Simulation summary

SnGeSi3 (R3m), substitutional In on the Sn site (site 2 of 2), on 1 of 6 sublattice sites by revPBE (remark: doubtful: it includes the strain energy of another functional's geometry) → ΔE_sub 0.41 eV
Sc4InN5 (Immm) by DFT (PBEsol) → conduction-band effective mass 0.29 mₑ
InGa2Al2P5 (Imm2) by DFT-LDA → conduction-band effective mass 0.34 mₑ
ScInO3 (R-3) by SCAN (remark: doubtful: it includes the strain energy of another functional's geometry) → E_f -2.87 eV/atom
Ga3PAs2(010) surface (Imm2), 5.9 Å thick layer by DFT (PBEsol) → ionization potential (IP) 5.18 eV
InAlO3 (R3c) by r2SCAN meta-GGA → conduction-band effective mass 0.31 mₑ
Ta2WMo3C3N3 (P31m) by r2SCAN+rVV10 → electronic DOS in a window of about ±0.4 eV centered on the Fermi energy 0.239 states/eV per atom
CdCl2 (R-3m) by r2SCAN+D3(BJ) → cell parameter a 3.840 Å, lattice parameter c 17.50 Å; vs lab value: a = 3.846, c = 17.479 Å
ThCoGa4 (Cmcm) by r2SCAN meta-GGA → electronic DOS in a window of about ±0.4 eV centered on the Fermi energy 0.384 states/eV per atom
MgHgSeTe (R3m), Tl substituting for Hg, 14.3% Tl by LAK → maximum atom-resolved spin moment 0.162 μ_B
Sn3SiGe2O12 (P2) by DFT (PBE) (remark: doubtful: the cell and its end members may not have kept one structure) → ΔE_mix vs. P2 SnSiO4 and P2 SnGeO4 3.330 meV atom⁻¹
rock-salt LiBr (Fm-3m), neutral Br antisite on the Li site, supercell of 54 atoms by DFT (PBE) → mean radial shift ⟨Δr⟩ of the defect's first neighbours (negative if inward) 0.230 Å, maximum change in position of a host atom 0.454 Å